DFT results

Within r2SCAN, YCoNi4 (space group P6/mmm, #191) is found to have a volume of 13.4 Å³ per atom. Within r²SCANh, Li4AuCl5 (space group P2/c, #13) is found to have a volume of 18.3 Å³ per atom. Within PBE, Li2IrIn (space group F-43m, #216) is found to have a density of 8.47 g/cm³, an energy above competing phases of 8 meV/atom, a cohesive energy of 3.49 eV/atom and a states at Fermi level of 0.32 per eV per atom. Within diffusion Monte Carlo on cohesion (with LDA's fixed nodes), cubic Mg3P2 is found to have a cohesive energy by diffusion Monte Carlo of 3.11 eV per atom. CsInF4 (space group P4/mmm, #123) was studied in HSE06, where its calculated least direct gap equals 7.16 eV and its density equals 4.44 g/cm³. Within rev-vdW-DF2, AgBiTe2 (space group P3m1, #156) is found to have a volume of 32.9 Å³ per atom. Measurements on AgBiTe2 (P-3m1) find a volume of 29.89 Å³/atom (diffraction). CdMn2SnS4 (space group Cmmm, #65) was studied in r2SCAN, where its net moment equals 0.00 μB per atom. Within r2SCAN, BaSr2W2O9 (space group R-3m, #166) is found to have a volume of 13.2 Å³ per atom. Ta2WOs (space group P42/mmc) was studied in PBE, where its density equals 18.28 g/cm³, its energy above competing phases equals 65 meV/atom, its cohesive energy equals 8.50 eV/atom and its states at Fermi level equals 0.50 per eV per atom. CuMo2Cl7 (space group P2_1/m, #11) was studied in r²SCAN+rVV10, where its density equals 3.48 g/cm³, its energy above competing phases equals 42 meV/atom and its cohesive energy equals 3.63 eV/atom. TaRe2 (space group P63/mmc) was studied in r2SCAN, where its bulk modulus equals 319 GPa. Li4CoTiO6 (space group C2/m, #12) was studied in r²SCAN+U, where its largest atomic moment equals 0.97 μB, its magnetisation equals 0.00 T and its lead of parallel spins over the best other order equals -8 meV per magnetic atom.